aluminium fluoride (AlF3) (Pm-3m, #221) was studied in PBE, where its bulk modulus equals 122 GPa. When AlF3 (R-3c) is measured, the bulk modulus is 53.06 GPa (powder, 295 K, diamond-anvil X-ray diffraction). 8H-ZnS (P63mc) (+1.2% biaxial strain in the (0001) plane) was studied in Stillinger-Weber (force field), where its E_strained − E_unstrained equals 1.649 meV/atom and its avg. in-plane stress (+ = tension) equals 1.100 GPa. Within PBE, W4Mo (I4/m) is found to have a volume of 16.1 Å^3/atom. Ba2SnPbO6 (P4/mmm) was studied in PBE (remark: doubtful), where its near-Fermi-level density of states (DOS, window half-width ≈ 0.2 eV) equals 0.041 states/eV per atom. AlGaO6Sc2 (P-6m2, #187) was studied in HSE06, where its calculated VBM–CBM gap equals 5.01 eV. copper (Cu) was studied in r²SCAN, where its volume equals 11.6 Å^3/atom. When it is measured, the volume is 11.81 Å³/atom (diffraction). BiMn2O6Sb (R3, #146) was studied in PET-OMat-S (machine-learned potential), where its G_VRH equals 34.50 GPa, its modulus of elasticity (Hill average) equals 90.04 GPa, its elastic constant C11 equals 150.4 GPa, its elastic constant C12 equals 94.29 GPa, its elastic constant C13 equals 29.59 GPa and its elastic constant C33 equals 114.0 GPa. Within PBEsol, FeMnNiPt (Pmm2, #25) (remark: doubtful: it includes the strain energy of another functional's geometry) is found to have an E_f of -0.07 eV/atom. Within PW91, Mg4TiSnO8 (F-43m) (+1.5% shear strain between [110] and [001]) is found to have a calculated VBM–CBM gap of 3.04 eV. Sn2GeSi5 (Pm) was studied in GFN1-xTB (tight binding), where its bulk modulus equals 64 GPa. Within PBE, PtOTe (P3m1) (remark: doubtful: it includes the strain energy of another functional's geometry) is found to have an E_f of -0.16 eV/atom. Within PET-MAD-S 1.6 (machine-learned potential), AsLiSe2 (C2/m, #12) (started as C2/m) is found to have a volume of 22.4 Å^3/atom. Measurements on AsLiSe2 (Cc) find a volume of 21.74 Å³/atom (100 K, diffraction). Within PBEsol, Mo6PbS8 Chevrel phase (+1.2% biaxial strain in the (0001) plane) is found to have a volume of 18.5 Å^3/atom. Experimentally, unstrained Mo6PbS8 (R-3) has a volume of 18.63 Å³/atom (diffraction). 3C-aluminum nitride was studied in PBE, where its static relative permittivity equals 8.6. In the lab, AlN (F-43m) shows a static permittivity of 8.07 (film, from the ellipsometric dielectric function). Al2GaO6Sc (R3, #146) was studied in LDA, where its hole conductivity effective mass (directional harmonic mean) equals 1.612 m₀. Within PBE, cobalt aluminide (CoAl) (P213, #198) (on the lattice of CoSi) is found to have a near-Fermi-level density of states (DOS, window half-width ≈ 0.2 eV) of 0.670 states/eV per atom. Within LDA, 3R-molybdenum diselenide (+1% biaxial strain in the (0001) plane) is found to have an E_strained − E_unstrained of 2.694 meV/atom and an avg. in-plane stress (+ = tension) of 2.177 GPa. Cl6InLiRb2 (P4/mmm, #123) (on the lattice of Cs2LiInCl6) was studied in PET-OMat-S (machine-learned potential), where its bulk modulus equals 11 GPa. Within PBE, HfVN2 (Pmmm) (-1.5% biaxial strain in the (001) plane) is found to have a near-Fermi-level density of states (DOS, window half-width ≈ 0.4 eV) of 0.358 states/eV per atom, a max. atomic spin moment m_s of 1.704 μ_B, an E_strained − E_unstrained of 9.640 meV/atom and an avg. in-plane stress (+ = tension) of -9.934 GPa. InZnH3 (Pm-3m) was studied in PBE, where its calculated VBM–CBM gap equals 0.00 eV. Within MACE-MPA-0 (machine-learned potential), C2CuMn7 (P4/mmm, #123) (remark: without LO-TO splitting) is found to have a top zone-centre optical mode of 623 1/cm. K2AgF4 (Cmmm) was studied in SevenNet-0 (machine-learned potential), where its E_f equals -2.01 eV/atom. FeGe2Mn3O8 (Imma, #74) was studied in PBE+U, where its net magnetization equals 0.07 μB per atom. Within HSE06, BaTe3Zr (Pnma, #62) is found to have a calculated VBM–CBM gap of 0.36 eV. ScInN2 (P4/mmm) (-0.5% uniaxial strain along [100]) was studied in GW (G0W0@PBEsol), where its calculated VBM–CBM gap equals 1.10 eV. Within r²SCAN, C4Hf6N3Nb (R3m, #160) (-1% biaxial strain in the (11-20) plane) is found to have a volume of 11.8 Å^3/atom. Within PBEsol, NbO6Sc2Sr (R32, #155) (at 4.5 GPa) is found to have a relative change in volume ΔV/V_0 of -3.415 %. Within PBEsol, GeNi6Si2 (P-62m, #189) is found to have a volume of 11.0 Å^3/atom. A two-dimensional (2D) nanosheet of BiSbSeTe2 (+1% biaxial strain in its plane) was studied in PBE (remark: without LO-TO splitting), where its top zone-centre optical mode equals 169 1/cm. Within PBE, La5YO9 (P3m1) (-1.2% biaxial strain in the (0001) plane) is found to have an out-of-plane strain ε_⊥ for the (0001) orientation of 1.407 %. Within PBE+D3(BJ), AlB5Sb6 (P-62m, #189) is found to have an E_f of 0.88 eV/atom. Within MACE-MPA-0+D3(BJ) (machine-learned potential), HgPbSeTe (R3m, #160) is found to have a volume of 34.9 Å^3/atom.